DFT results

Calculations on rhombohedral PbHfTiSnO6 [No. 160] with HSE06 hybrid DFT yield a calculated band gap of 3.1 eV.
With r2SCAN+U, we obtain for tetragonal Fe2PdF6 [No. 136] a calculated band gap of 0.8 eV.
With HSE06+D3, we obtain for orthorhombic SbCl2F [No. 62] a calculated band gap of 4.5 eV.
With r2SCAN+rVV10, we obtain for (OF2)(SF6) [P1] a calculated band gap of 4.1 eV.
With r2SCAN meta-GGA, we obtain for Zn2PtO4 [Cmmm] a calculated band gap of 1.9 eV.
Calculations on orthorhombic Mg2NbO2F3 [No. 31] with HSE06 hybrid DFT yield a calculated band gap of 2.4 eV.
Calculations on alpha-silicon nitride with HSE06 hybrid DFT yield a calculated band gap of 6.1 eV. Experimentally, it has an optical gap of 5.6 eV (powder, diffuse reflectance edge).
Calculations on hexagonal LaTa3O6 [No. 182] with r2SCAN meta-GGA yield a calculated band gap of 1.6 eV.
Calculations on hexagonal Sm3MgAlS7 [No. 173] with HSE06 hybrid DFT (remark: 4f levels left out) yield a calculated band gap of 3.5 eV.
With DFT (PBEsol), we obtain for Ni3InGa2 [P4/mmm] a calculated band gap of 0.0 eV.
With optB86b-vdW, we obtain for rhombohedral Bi3Se4 [No. 166] a calculated band gap of 0.0 eV.
Calculations on BaCaAlTaO6 [F-43m] with r2SCAN meta-GGA yield a calculated band gap of 4.1 eV.
Calculations on Na3SrFe2(PO4)3 [R-3c] with r2SCAN+U yield a calculated band gap of 3.0 eV.
Calculations on rhombohedral YCl3 (yttrium(III) chloride) [No. 167] with HSE06 hybrid DFT yield a calculated band gap of 6.0 eV.
With r2SCAN meta-GGA, we obtain for La2Ti5O13 [Pba2] a calculated band gap of 2.3 eV.
With DD-r2SCANH with spin-orbit coupling, we obtain for cubic KBaHfNbO6 [No. 216] a calculated band gap of 4.6 eV.
With HSE06 hybrid DFT, we obtain for barite-type calcium sulphate a calculated band gap of 8.2 eV.
With HSE06 hybrid DFT, we obtain for monoclinic Nb2O5 (niobia) [No. 5] a calculated band gap of 3.3 eV. As measured, Nb2O5 (phase not stated) has a band gap of 3.4 eV (approximate).
Calculations on Na4Cd3V3O12Cl [P-43n] with r2SCAN meta-GGA yield a calculated band gap of 3.8 eV.
With DD-r2SCANH with spin-orbit coupling, we obtain for orthorhombic BeSnP2 [No. 33] a calculated band gap of 1.6 eV.
With DFT (PBEsol), we obtain for hexagonal Rh2Ir [No. 194] a calculated band gap of 0.0 eV.
With HSE06 hybrid DFT, we obtain for trigonal HfAl4C4 [No. 164] a calculated band gap of 0.4 eV.
Calculations on IrSiSe [P21/c] with DD-r2SCANH with spin-orbit coupling yield a calculated band gap of 1.5 eV.
Calculations on MnTiO4 [Cmmm] with r2SCAN+U yield a calculated band gap of 1.2 eV.